First-principles data

Formula & Symmetry & Case & Method & Remark & Result & experimental value \\
\hline
GaPO$_4$ & I$\bar{4}$ & - & r²SCAN & - & volume 15 Å³ per atom & GaPO4 (P3121): volume 12.74 Å³/atom (293 K, diffraction) \\
HfTi2Si2 & I4/mmm & - & PBE & - & formation enthalpy -0.6 eV/atom & - \\
Fe$_6$PtAu & P4/mmm & - & AM05 & doubtful: it includes the strain energy of another functional's geometry & formation enthalpy 0.0 eV/atom & - \\
zinc-blende Si$_{0.5}$Ge$_{0.5}$ & F$\bar{4}$3m & - & optB88-vdW & - & volume 22 Å³ per atom & - \\
Ba2SrTi3O9 & Pm & +1.2% biaxial strain in the (001) plane & r²SCAN & - & volume 13 Å³ per atom & - \\
Zr2GeSiO8 & P3 & +1.5% uniaxial strain along [11-20] & rigid-ion Morse (force field) & - & strain energy E$_s$ 0.780 meV per atom; tension-positive uniaxial stress 0.675 GPa & - \\
Sb$_2$Se$_2$Te & - & freestanding sheet, uniaxially strained in-plane by +2.25%, normal to a shortest lattice vector & r²SCAN & - & average electron effective mass 0.12 m₀ & - \\
CeGa2Al2 & I4/mmm & - & SevenNet-0 (machine-learned potential) & - & volume 20 Å³ per atom & - \\
PbSnO3 & Amm2 & - & GW (G0W0@PBE) & - & calculated energy gap 1.9 eV & PbSnO3 (Fd-3m): band gap 2.8 eV (powder, UV-vis diffuse reflectance) \\
Y$_2$ScInN$_4$ & Pmmm & under +4.5% shear between [100] and [010] & LDA & - & average electron effective mass 0.20 m₀ & - \\
TaReSe4 & P-6m2 & on the lattice of TiReSe4 & PBE+D3(BJ) & - & electronic density of states near the Fermi level (within about 0.2 eV) 0.762 states/eV per atom & - \\
MgSiO$_3$ & R3c & ε_[1$\bar{1}$00] = -0.8%, uniaxial & HSE06@PBE & - & calculated smallest valence-to-conduction band gap at the same k-point 7.576 eV & unstrained MgSiO3 (enstatite, Pbca): band gap 8.8 eV (300 K, normal-incidence specular reflectance) \\
TiIrCo$_2$Si$_4$ & Pm & - & SCAN & - & calculated energy gap 0.0 eV & - \\
Pt$_2$Sn$_3$ & P6$_3$/mmc & - & PET-OMat-S (machine-learned potential) & - & elastic stiffness c44 26.49 GPa; Hill-averaged Poisson ratio 0.381; isotropic aggregate V$_P$ 3.530 km s⁻¹; transverse sound velocity v$_t$ of the polycrystalline aggregate 1.547 km s⁻¹; Θ$_D$ (elastic) 184.7 K & - \\
B1 CaS & - & - & PBE & - & cell parameter a 5.710 Å; density ρ 2.574 g/cm3; mean nearest-neighbour (NN) spacing 2.855 Å; shortest S nearest-neighbour distance 2.855 Å; longest S–X distance (X = first-shell neighbor) 2.855 Å & a = 5.68 Å (cF8), density 2.56 g/cm³ (296.75 K) \\
ordered AgCl$_{0.5}$I$_{0.5}$ & R$\bar{3}$m & - & HSE06@PBE & - & calculated smallest valence-to-conduction band gap at the same k-point 1.594 eV & - \\
B6N5P & Cm & - & SevenNet-l3i5 (machine-learned potential) & - & Θ$_D$ (elastic) 1326 K & - \\
Ga$_3$Al$_3$As$_2$Sb$_4$ & Cm & (100) plane strained biaxially by -2.4%, remaining dimensions unchanged & PBE & - & harmonic mean of the directional hole effective masses 0.171 m₀ & - \\
WSeTe & P$\bar{6}$m2 & -1.5% equibiaxial strain in (0001) & r2SCANh & - & calculated energy gap 1.2 eV & - \\
K$_4$ZnP$_2$ & C222$_1$ & +3% equibiaxial strain in (001) & PBEsol & - & calculated energy gap 1.1 eV & - \\
Ga$_3$NPAs & P3m1 & +2.4% equibiaxial strain in (11$\bar{2}$0) & PBE & - & electronic density of states near the Fermi level (within about 0.2 eV) 0.089 states/eV per atom; strain energy E$_s$ 9.410 meV per atom; mean in-plane normal stress in the tension-positive convention 3.246 GPa & - \\
Li4SbTaO6 & C2 & - & PBE0@PBE & - & calculated energy gap 4.7 eV & - \\
LuYO$_3$ & P3m1 & lattice fixed to that of LaYO$_3$ & PBEsol & without LO-TO splitting & top zone-centre optical mode 470 cm⁻¹ & - \\
ordered GeS$_{0.5}$Se$_{0.5}$ & - & freestanding sheet, uniaxial Δa/a$_0$ = +1%, with a the shortest lattice vector & PBEsol & - & strain energy E$_s$ 0.388 meV per atom; uniaxial stress as force per unit width (positive for tension) 0.380 N/m & - \\